Calculated properties

- Ac2SnTe4Se3 (space group No. 38): r2SCAN+rVV10 width of the hyperbolic range of photon energy 1.58 eV, chroma C* 13, lightness L* 73, redness a* -1, yellowness b* 13, least plasma energy over polarisations 0.31 eV
- Ga2AlN3 (space group No. 36): HSE06 calculated band gap 4.0 eV; vs expt.: Ga2AlN3 (alloy, P63mc): band gap 4.09 eV (film, photoluminescence peak)